DFT results

Formula, Space group, Method, Remark, Calculated band gap [eV], expt.
CaHfBr6, P-31m, HSE06 hybrid DFT, -, 3.8, -
sodium gallium aluminum fluoride (NaGa2AlF6), Fm-3m, HSE06 hybrid DFT, -, 5.1, -
barium hafnium tungsten oxide (Ba2HfWO7), Ama2, GW (G₀W₀@r2SCAN), -, 5.0, -
intermetallic ThPt2Al2, I4/mmm, DFT (PBE), -, 0.0, -
NaTl(BH4)2, R-3m, r2SCAN meta-GGA, -, 4.3, -
AuPH2, I-42d, an optimally tuned hybrid with spin-orbit coupling, -, 4.0, -
C49 ZrSi2, -, DFT (PBEsol), -, 0.0, "band gap = 0 eV (metallic, no gap)"
strontium osmium cadmium hydride (SrOsCdH6), F-43m, evGW0, -, 3.8, -
lanthanum chromium fluoride (LaCrF6), R-3, r2SCAN+U, -, 4.1, -
rubidium palladium fluoride (Rb3PdF5), Pnma, r2SCAN+rVV10, -, 2.1, -
rubidium gold phosphide (RbAuP), Cmce, r2SCAN+rVV10, -, 0.9, -
CsAsSe2, Cm, HSE06 hybrid DFT, -, 2.1, -
Hg3Cs2Ge2S8, P-1, r2SCAN+rVV10, -, 2.3, -
cesium cadmium scandium selenide (CsCdScSe3), Cmcm, HSE06 hybrid DFT, -, 2.6, -
Ni2YbB2C, I4/mmm, r2SCAN meta-GGA, -, 0.0, "band gap = 0 eV (a metal, no gap)"
potassium copper sulfide (K3Cu3S4), P-6m2, r2SCAN meta-GGA, -, 0.0, -
Ca3Pt2AuAs3, P-6m2, DFT (PBEsol), -, 0.0, -
titanium molybdenum silicide (TiMoSi4), F222, r2SCAN meta-GGA, -, 0.0, -
lead mercury iodide (PbHgI4), Cm, HSE06 hybrid DFT, -, 1.9, -
Tm2LiPS2, R3m, HSE06 hybrid DFT, 4f levels left out, 0.8, -
ZrIBr, P-3m1, HSE06 hybrid DFT, -, 0.8, -
Si2Cl3F, Cm, HSE06 hybrid DFT, -, 2.8, -
GaPH2Cl2, Imm2, HSE06 hybrid DFT, -, 4.3, -
FrLiN6, I-42d, G0W0 with spin-orbit coupling, -, 7.5, -
scandium zirconium nitride (Sc2ZrN3), P-3m1, r2SCAN meta-GGA, -, 0.0, -
LiH3Se2, C2/m, HSE06 hybrid DFT, -, 4.2, -
rhombohedral Sn2K2O3, -, HSE06 hybrid DFT, -, 1.6, -
intermetallic LiNbIrIn, F-43m, HSE06 hybrid DFT, -, 1.1, -
zinc titanium oxide (Zn2TiO4), I212121, r2SCAN meta-GGA, -, 1.9, "Zn2TiO4 (cubic inverse spinel, Fd-3m): optical gap = 3.56 eV (direct Tauc plot, phase assigned within multiphase powder, diffuse reflectance Tauc plot)"
lithium yttrium tin bromide (LiYSnBr6), P312, HSE06+D3, -, 3.8, -
rubidium yttrium sulfide (RbYS2), R-3m, r2SCAN meta-GGA, -, 2.7, "RbYS2 (R-3m): band gap = 4.04 eV (doped, band edge in photoluminescence excitation)"
Te3SeO8, P21, HSE06+D3, -, 4.3, -